r2SCAN run on chalcopyrite silver aluminum disulfide (remark: without LO-TO splitting) finished: maximum zone-center phonon frequency (no LO-TO splitting) = 441 cm^-1
r2SCAN run on beta-SrCN2 (R-3m) (remark: without LO-TO splitting) finished: maximum zone-center phonon frequency (no LO-TO splitting) = 2041 cm^-1
r2SCAN run on cubic calcium zirconium hexafluoride (Fm-3m, no. 225) (remark: without LO-TO splitting) finished: maximum zone-center phonon frequency (no LO-TO splitting) = 629 cm^-1 [experiment: highest zone-centre phonon = 637 cm⁻¹ (powder, 295 K, micro-Raman)]
r2SCAN run on Ti2DyNaO6 (P21/m, no. 11) (remark: without LO-TO splitting) finished: maximum zone-center phonon frequency (no LO-TO splitting) = 812 cm^-1
r2SCAN run on K2GeI6O18 (P3, no. 143) (remark: without LO-TO splitting) finished: maximum zone-center phonon frequency (no LO-TO splitting) = 846 cm^-1
r2SCAN run on MgNa2SiS4 (I-4, no. 82) (remark: without LO-TO splitting) finished: maximum zone-center phonon frequency (no LO-TO splitting) = 517 cm^-1
r2SCAN run on CsSbB2O6 (R-3c, no. 167) (remark: without LO-TO splitting) finished: maximum zone-center phonon frequency (no LO-TO splitting) = 1241 cm^-1
r2SCAN run on PtLaSb (F-43m, no. 216) (remark: without LO-TO splitting) finished: maximum zone-center phonon frequency (no LO-TO splitting) = 152 cm^-1